DFT results

Q: What does HSE12 give for Gd2BiO2 in I4/mmm (remark: without LO-TO splitting)?
A: The highest zone-center phonon frequency is 518 cm-1.

Q: What does DFT (PBEsol) give for BeZnGe2N4 in I-4 (remark: without LO-TO splitting)?
A: The highest zone-center phonon frequency is 746 cm-1.

Task: estimate the DFT (PBEsol) result for Co2AgAl in P3m1 (remark: without LO-TO splitting).
Answer: highest zone-center phonon frequency 325 cm-1

Task: estimate the hybrid DFT (HSE06) result for Ta2CO in P3m1 (remark: without LO-TO splitting).
Answer: highest zone-center phonon frequency 725 cm-1

Task: estimate the DFT (PBEsol) result for Ba4BiAs3O10 in P1 (remark: without LO-TO splitting).
Answer: highest zone-center phonon frequency 705 cm-1

Task: estimate the hybrid DFT (HSE06) result for dimagnesium tricarbide (Mg2C3) in C2/m (biaxial ε∥ = +1.5%, (100) plane) (remark: without LO-TO splitting).
Answer: highest zone-center phonon frequency 1740 cm-1

Q: What does PET-OMat-S (machine-learned potential) give for C16 Zr2Ni (remark: without LO-TO splitting)?
A: The highest zone-center phonon frequency is 205 cm-1.

Task: estimate the DFT (r2SCAN) result for scheelite-type SrMoO4 in I41/a (+1.5% biaxial strain in the (001) plane) (remark: without LO-TO splitting).
Answer: highest zone-center phonon frequency 897 cm-1
Experimentally, unstrained SrMoO4 (I41/a) has a highest zone-centre phonon of 888 cm⁻¹ (spontaneous Raman).

Task: estimate the rVV10 result for HfSnS2Se2 in Cm (remark: without LO-TO splitting).
Answer: highest zone-center phonon frequency 301 cm-1

Task: estimate the PET-OMAD-S (machine-learned potential) result for RbScO2 in P63/mmc (under uniaxial strain of +1% in the [1-100] direction) (remark: without LO-TO splitting).
Answer: highest zone-center phonon frequency 590 cm-1

Q: What does DFT (PBEsol) give for CaTi2O5 in Pmmn (remark: without LO-TO splitting)?
A: The highest zone-center phonon frequency is 873 cm-1.

Task: estimate the DFT (r2SCAN) result for In4N2PBi in P3m1 (remark: without LO-TO splitting).
Answer: highest zone-center phonon frequency 591 cm-1

Q: What does DFT (PBEsol) give for AgHgPSe4 in Pc (remark: without LO-TO splitting)?
A: The highest zone-center phonon frequency is 407 cm-1.

Task: estimate the DFT (PBEsol) result for NaAgBr2 in R-3m (remark: without LO-TO splitting).
Answer: highest zone-center phonon frequency 157 cm-1

Q: What does DFT (PBEsol) give for HgBr3 in C2 (remark: without LO-TO splitting)?
A: The highest zone-center phonon frequency is 191 cm-1.

Q: What does DFT (PBEsol) give for AgSnSb in F-43m (+2.25% strain along the [001] axis, no transverse cell relaxation) (remark: without LO-TO splitting)?
A: The highest zone-center phonon frequency is 108 cm-1.

Q: What does DFT (PBEsol) give for B3P2Sb in P-4m2 (remark: without LO-TO splitting)?
A: The highest zone-center phonon frequency is 746 cm-1.

Task: estimate the MACE-MPA-0 (machine-learned potential) result for Sc6YInO12 in R-3 (in the unit cell of Sc6YGaO12) (remark: without LO-TO splitting).
Answer: highest zone-center phonon frequency 634 cm-1

Q: What does PET-MAD-S 1.6 (machine-learned potential) give for LiMgPtBi in F-43m (remark: without LO-TO splitting)?
A: The highest zone-center phonon frequency is 294 cm-1.

Task: estimate the hybrid DFT (HSE06) result for HfPtNiGa in F-43m (remark: without LO-TO splitting).
Answer: highest zone-center phonon frequency 165 cm-1

Task: estimate the MACE-MPA-0 (machine-learned potential) result for CsLaMo2O8 in P-3m1 (remark: without LO-TO splitting).
Answer: highest zone-center phonon frequency 910 cm-1

Q: What does DFT (PBEsol) give for AgGa2SbTe2 in I-4m2 (remark: without LO-TO splitting)?
A: The highest zone-center phonon frequency is 217 cm-1.

Q: What does DFT (r2SCAN) give for Ca4N2ClI in P-6m2 (at 2 GPa) (remark: without LO-TO splitting)?
A: The highest zone-center phonon frequency is 507 cm-1.

Q: What does DFT (PBEsol) give for NbSiP in P4/nmm (+4.5% shear, axes [001] and [110]) (remark: without LO-TO splitting)?
A: The highest zone-center phonon frequency is 473 cm-1.